Calculations on the Zr-Ni-Sn compound ZrNi₂Sn [P6₃/mmc, hexagonal] with WC yield a calculated band gap of 0.00 eV. When ZrNi2Sn (Heusler, Fm-3m) is measured, the band gap is 0 eV (a metal, no gap).
With optB88-vdW, we obtain for the Ba-Cu compound BaCu₂ [Cmmm, orthorhombic] a calculated band gap of 0.00 eV.
With DFT-PBEsol, we obtain for Ca1 Ge1 H1 In1 [P3m1, trigonal] a calculated band gap of 0.35 eV.
Calculations on the Zr-Ni-Ag compound ZrNi₄Ag [F4̄3m, cubic] (+2.4% equibiaxial strain in (001), other strain components zero) with DFT-HSE06 yield a calculated band gap of 0.00 eV.
Calculations on MnCN2 [P-6m2] with AM05 yield a calculated band gap of 0.33 eV. Experimentally, MnCN2 (R-3m) has a band gap of 3.4 eV (powder, 295 K, N K-edge X-ray emission and absorption).
Calculations on the Pd-In-Ni-Sn compound PdInNiSn₂ [P3m1, trigonal] (keeping the PdAuNiSn₂ lattice) with DFT-HSE06 yield a calculated band gap of 0.00 eV.
Calculations on As2 Bi1 Sc4 Te1 [Cmmm, orthorhombic] with DFT-HSE06 yield a calculated band gap of 0.00 eV.
Calculations on Be1 H1 Mg1 Sb1 [P3m1, trigonal] with MN15-L yield a calculated band gap of 0.00 eV.
With OFR2, we obtain for α-Al (-1.2% strain applied along the [111] axis) a calculated band gap of 0.00 eV. Experiment gives unstrained Al (Fm-3m) a band gap of 0 eV (a metal, no gap).
Calculations on ordered Al₂S₂Te₀.₅Se₀.₅ [Imm2, orthorhombic] with DFT-HSE06 yield a calculated band gap of 3.47 eV.
Calculations on ordered HgSn₀.₅Si₀.₅As₂ [I4̄2m, tetragonal] with HSE12s yield a calculated band gap of 0.00 eV.
With OFR2, we obtain for the cadmium silver zirconium sulfide CdAg₂ZrS₄ [I4̄, tetragonal] a calculated band gap of 1.66 eV.
Calculations on the silver silicide Ag₅Si [Amm2, orthorhombic] with DFT-HSE06 yield a calculated band gap of 0.00 eV.
Calculations on ordered Hf₀.₂₅Zr₀.₇₅Se₁.₅Te₀.₅ [P3m1, trigonal] ((0001) plane strained biaxially by -0.75%) with HSEsol yield a calculated band gap of 0.00 eV.
Calculations on Hf1 S1 Se5 Zr2 [P3m1, trigonal] with DD-PBE0 yield a calculated band gap of 0.80 eV.
With PBE0, we obtain for the calcium magnesium selenide CaMg₅Se₆ [C2/m, monoclinic] a calculated band gap of 3.73 eV.
Calculations on orthorhombic Ba₂In₂O₅ ((001) plane strained biaxially by -1%) with DFT-r2SCAN yield a calculated band gap of 1.46 eV. Experiment gives Ba2In2O5 (Ima2) an optical gap of 2.94 eV (at an unstated temperature, by diffuse reflectance spectroscopy, on a polycrystal).
Calculations on the vanadium boride VB₂ [R3̄m, rhombohedral] with vdW-DF-cx yield a calculated band gap of 0.00 eV. When VB2 (P6/mmm) is measured, the band gap is 0 eV (a metal, no gap).
With DD-RSH-CAM, we obtain for Ba1 C1 F1 [C2/m, monoclinic] (+2.4% equibiaxial strain in (001), other strain components zero) a calculated band gap of 6.70 eV.
Calculations on C5 Nb1 Si3 Ta1 [P3m1, trigonal] (P = 4.5 GPa) with DFT-PBEsol yield a calculated band gap of 0.00 eV.
With DFT-r2SCAN, we obtain for ordered TiPtGe₀.₇₅Si₀.₂₅ [Amm2, orthorhombic] a calculated band gap of 1.08 eV.
With rev-vdW-DF2, we obtain for Ta4SbC2As [P-6m2] a calculated band gap of 0.00 eV.
With DFT (LDA), we obtain for the Ni-Sn compound Ni₂Sn₃ [P3̄m1, trigonal] (keeping the Ni₂In₃ lattice) a calculated band gap of 0.00 eV.
With DFT-PBEsol, we obtain for Al3N2P [P3m1] (+4.5% shear strain between [0001] and [11-20]) a calculated band gap of 0.00 eV.